Calculated properties

Task: estimate the PET-OMat-S (machine-learned potential) result for Rh5Au [P4/mmm].
Answer: volume per atom 14.7 Å^3/atom

Q: What does GGA-PBEsol give for MgSc3N [Cmmm]?
A: The volume per atom is 18.2 Å^3/atom.

Experimentally, LaGe (Cmcm) has a volume of 26.46 Å³/atom (diffraction).
Q: What does r²SCAN give for LaGe [F-43m]?
A: The volume per atom is 39.4 Å^3/atom.

Task: estimate the HSE06+D3 result for Hf4ZrS5Se5 [P3m1].
Answer: volume per atom 24.3 Å^3/atom

Task: estimate the rigid-ion Morse (force field) result for Ba3CaSn2O8 [P-3m1, no. 164].
Answer: volume per atom 18.0 Å^3/atom

Q: What does HSE give for Cu4Hg2SiGeS4Se4 [P1, no. 1] (ε_biax = -2.4% in the (010) plane)?
A: The volume per atom is 20.8 Å^3/atom.

In experiments on PuPt3 (Pm-3m), the volume is 17.29 Å³/atom (diffraction).
Task: estimate the GGA-PBEsol result for PuPt3 [P4/mmm, no. 123] (remark: not the ground state).
Answer: volume per atom 17.2 Å^3/atom

Q: What does GFN1-xTB (tight binding) give for Bi8Te3 [R-3m, no. 166] (external pressure of 8 GPa)?
A: The volume per atom is 29.6 Å^3/atom.